{"compound": "magnesium lead sulfide Mg₃Pb₅S₈", "space_group": "R3m, no. 160", "method": "r²SCAN", "harmonic average of the effective mass of holes over crystal directions [m0]": 1.392}
{"compound": "In₂AlPAs₂", "space_group": "P3m1, no. 156", "system": "at p = 3 GPa", "method": "GGA-PBEsol", "volume per atom [Å3/atom]": 24.4}
{"compound": "C₂₃H₂₅NO₄", "space_group": "P1̄, no. 2", "method": "PET-MAD-S 1.6+D3(BJ) (machine-learned potential)", "volume per atom [Å3/atom]": 9.3, "measured": "volume 9.66 Å³/atom (173 K, diffraction)"}
{"compound": "C12H16CdN2S8", "space_group": "C2/m", "method": "r²SCAN+D3(BJ)", "formation enthalpy [eV atom⁻¹]": -0.06}
{"compound": "palladium silicide Pd₅Si", "space_group": "P6̄2m, no. 189", "method": "GGA-PBEsol", "formation enthalpy [eV atom⁻¹]": -0.31}
{"compound": "lithium copper silver chloride LiCuAg₂Cl₄", "space_group": "Pmm2, no. 25", "method": "DFT-LDA", "theoretical E_g [eV]": 1.07}
{"compound": "Zr₄VMo₅Ir₂ intermetallic", "space_group": "Amm2, no. 38", "method": "MACE-MPA-0 (machine-learned potential)", "volume per atom [Å3/atom]": 17.6}
{"compound": "sodium hafnium nitride NaHf₂N₃", "space_group": "P3̄m1, no. 164", "method": "BEEF-vdW", "remark": "doubtful", "harmonic average of the effective mass of holes over crystal directions [m0]": 0.473}